rhombohedral BiCu₃S₃ [R3̄], -1.6% (0001) biaxial strain by PET-OMAD-S+D3(BJ) (machine-learned potential) => V/N 16.8 A^3/atom; vs measured: unstrained BiCu3S3 (P212121): volume 19.26 Å³/atom (diffraction)
orthorhombic MgTiGeO₅ [Amm2] by SevenNet-l3i5 (machine-learned potential) => formation enthalpy -2.41 eV per atom
hexagonal Nb₄TaC₂N₃ [P6̄m2] by HSE06 => calculated VBM–CBM gap 0.00 eV
beta-Si3N4 [P63/m], started as P63 by PBE => relative energy vs. the P63/m polymorph 0.01 meV/atom
PbSrIr2O6 [P-6m2] by r2SCAN => formation enthalpy -1.28 eV per atom
AgSbS2 [Pmmm], +2.4% biaxial strain in the (001) plane by PET-OMat-S (machine-learned potential) => E_strain 4.341 meV/atom, average in-plane stress (σxx + σyy)/2 (tensile > 0) 1.116 GPa
rhombohedral YScAl₂N₄ [R3̄m] by rVV10 => calculated minimum direct band gap 1.614 eV
orthorhombic W₂Mo [Fmmm] by PBE => V/N 16.0 A^3/atom
WS2 [P63/mmc], +2.4% uniaxial strain along [11-20], other dimensions held by PBE+D3(BJ) => harmonic average of the effective mass of holes over crystal directions 0.600 m_e, E_strain 7.146 meV/atom, applied uniaxial stress (σ > 0 for tension) 5.546 GPa; vs measured: WS2 (single-layer 2H, P63/mmc): hole mass 0.45 m_e (monolayer, doped, 85 K, ARPES)
orthorhombic VRu₂IrO₈ [Imm2], external pressure of 10 GPa by PBEsol => V/N 9.9 A^3/atom
cubic Cs₂AgBiBr₆ [Fm3̄m] by PET-MAD-S 1.6 (machine-learned potential) => V/N 36.4 A^3/atom
trigonal Bi₅GaSe₄Te₅ [P3m1] by SevenNet-0+D3(BJ) (machine-learned potential) => V/N 30.1 A^3/atom
In3GaP4 [Pmmm], at 3 GPa by PBE+D3(BJ) => calculated VBM–CBM gap 0.00 eV; vs measured: In0.75Ga0.25P (P63mc): band gap 1.6 eV (nanostructure, 10 K, photoluminescence assigned to band-to-band emission)
monoclinic TiSiCO₆ [P2] by PBE (remark: doubtful) => harmonic average of the effective mass of holes over crystal directions 2.027 m_e
tetragonal La₂ZnTi₃O₁₀ [I4̄m2], external pressure of 4 GPa by PBE => V/N 12.3 A^3/atom
HfSTe, 2D form by PBE => DOS near EF (about ±0.2 eV) 0.182 states/eV per atom